Computed values

Within GGA-PBEsol, the (11-20) surface of Al5AsSb4 (R3m) (8.6 Å film) is found to have a γ_surf of 0.61 J/m2.
Niobium at the zirconium position (NbZr) (site 2 of 2) in ordered Zr0.5Ti0.5Si (Pmc21, #26) (25% Nb) was studied in GGA-PBE, where its near-Fermi-level density of states (DOS, window half-width ≈ 0.4 eV) equals 0.404 states/eV per atom.
ordered Ba0.5Sr0.5SO3 (Pm, #6) was studied in RPBE, where its calculated maximum gap around the Fermi energy equals 4.510 eV and its calculated gap between the highest occupied and lowest unoccupied levels equals 4.510 eV.
Within GGA-PBEsol, Ti substituting for Zr (3-fold site) in ZrWN2 (P3) (1 in 9) is found to have an a-axis length of 5.199 Å, a unit cell dimension c of 5.820 Å, a mean distance between the dopant and its 3 nearest neighbours of 2.013 Å and a volume change per atom of -0.854 %.
An atomically thin sheet of Bi5SbTe9 (Cm, #8) (2 layers) was studied in PBE0@PBE, where its calculated band gap E_g equals 1.32 eV.
the (1 1 0) zinc-blende AlP surface (F-43m, #216) (13.5 Å film) was studied in GGA-PBE, where its γ_surf equals 0.89 J/m2.
Within MACE-MPA-0 (machine-learned potential), the (0 1 0) Li2ScBiS4 surface (C2/m, #12) (7.6 Å film) is found to have a γ_surf of 0.47 J/m2.
Within PBE+D3(BJ), the (11-20) surface of SnSiGe2 (R3m) (8.2 Å film, hydrogen-capped) is found to have an electron affinity χ of 3.31 eV.
Germanium at the arsenic position (GeAs) (next to 1 Al and 3 Ga) in ordered Ga0.75Al0.25Sb0.5As0.5 (Pmm2, #25) (12.5% Ge) was studied in r²SCAN, where its a-axis length equals 4.186 Å, its unit cell dimension b equals 8.311 Å, its unit cell dimension c equals 11.89 Å, its mean distance between the dopant and its 4 nearest neighbours equals 2.451 Å and its volume change per atom equals 0.088 %.
When SnO2 (P42/mnm) is measured, the electron affinity is 4.8 eV. the (0001) SnO2 surface (P3221, #154) (8.3 Å film) was studied in DFT-LDA, where its electron affinity χ equals 5.83 eV.
Within GGA-PBEsol, the (110) surface of fluorite-type LaH2 (Fm-3m) (9.9 Å film) is found to have a slab thickness between the outermost nuclei of 7.825 Å and a minimum interatomic distance of 2.288 Å.
As measured, the (111) surface of Pd (Fm-3m) has a work function of 5.55 eV ((111) face). Within GGA-PBEsol, the (1 1 1) Pd surface (8.9 Å film) is found to have an E_vac − E_F of 5.44 eV.
A neutral vacant nitrogen site (VN) (site 4 of 6) in GaAl5N6 (Cm, #8) (24-atom cell) was studied in GGA-PBE (remark: doubtful), where its net μ_spin per cell equals 0.125 μ_B and its maximum local spin moment equals 0.012 μ_B.
Lithium at the sodium position (LiNa) in NaLaTi2O6 (I-42m, #121) (1 in 4) was studied in PBE0, where its calculated maximum gap around the Fermi energy equals 4.300 eV and its calculated gap between the highest occupied and lowest unoccupied levels equals 4.300 eV.
Within rev-vdW-DF2, antimony at the tungsten position (SbW) in WTaTe4 (P-6m2, #187) (1 in 4) (remark: doubtful) is found to have a near-Fermi-level density of states (DOS, window half-width ≈ 0.4 eV) of 0.625 states/eV per atom.
VSnS2Se2 (Pm, #6) was studied in PBE+D3(BJ), where its average layer-to-layer distance equals 5.700 Å.
Within BLYP, the (11-20) MoRu surface (P-6m2, #187) (6.9 Å film) is found to have a near-Fermi-level density of states (DOS, window half-width ≈ 0.2 eV) of 1.166 states/eV per atom.
Phosphorus at the sulfur position (PS) (next to 3 Ta) in TaWS2Se2 (P3m1, #156) (1 in 8) was studied in PBE+D3(BJ), where its near-Fermi-level density of states (DOS, window half-width ≈ 0.4 eV) equals 0.362 states/eV per atom.
Experiment gives CuInSe2 (I-42d) a volume of 24.29 Å³/atom (diffraction). Within r²SCAN, alpha-CuInSe2 is found to have a cell volume per atom of 24.6 A^3/atom.
Niobium at the tungsten position (NbW) in Li2ZrWO6 (R3, #146) (1 in 4) was studied in BLYP (remark: doubtful: it includes the strain energy of another functional's geometry), where its substitution energy equals 0.60 eV.
Within MS2, the (11-20) 2H-Si0.5Ge0.5 surface (7.9 Å film, hydrogen-capped) is found to have an electron affinity χ of 2.91 eV.
Within GGA-PBEsol, Pb3HgSeTe3 (Amm2, #38) (remark: without LO-TO splitting) is found to have an ω_max(Γ) of 142 cm⁻¹.
the (11-20) ordered In0.5Al0.5Sb surface (P3m1, #156) (4.5 Å film) was studied in MACE-MPA-0 (machine-learned potential), where its γ_surf equals 0.36 J/m2.
SnSi2Ge3 (P3m1, #156) was studied in MACE-MPA-0 (machine-learned potential), where its wavenumber of the lowest-lying optical phonon at the Brillouin zone centre (negative if imaginary) equals 55.92 cm⁻¹.
A neutral Co vacancy in B2 CoFe (Pm-3m) (32-atom cell) was studied in GGA-PBEsol, where its average outward displacement of the defect's nearest neighbors equals -0.089 Å and its max. displacement of host atoms equals 0.089 Å.
the (11-20) Sc2Ni2SnTe surface (R3m, #160) (6.4 Å film) was studied in GGA-PBEsol, where its γ_surf equals 1.48 J/m2.
the (1 1 0) α-LiFeO2-type LiInO2 surface (9.2 Å film) was studied in HSE06@PBE, where its electron affinity χ equals 3.56 eV.
An atomically thin sheet of As4P3Br3 was studied in DFT-LDA (remark: doubtful), where its ionization energy equals 5.58 eV.
Within GGA-PBE, the (11-20) ZnCd2Se2Te surface (P3m1, #156) (6.6 Å film) is found to have an ionization energy of 5.52 eV.
ordered Ta0.25Nb0.75C (Pm-3m, #221) was studied in GGA-PBE, where its a-axis length equals 4.481 Å.
SnGeO4 (P-421m) was studied in GGA-PBEsol, where its cell volume per atom equals 10.8 A^3/atom.
Hg4ZnSe5 (R3m) was studied in Stillinger-Weber (force field), where its wavenumber of the lowest-lying optical phonon at the Brillouin zone centre (negative if imaginary) equals 25.00 cm⁻¹.